DFT results

## ordered Sc₀.₅Al₀.₅N (#166), (101̄0) face, 4.4 Å film
HSE results
electron affinity: 2.94 eV

## GaAlO₃ (gallium aluminum oxide) (#148), (0001) face, 17.7 Å film
HSE06@PBE results
calculated band gap: 5.60 eV
measured: GaAlO3 (alloy, R-3c): band gap 6.45 eV (film, XPS energy-loss onset)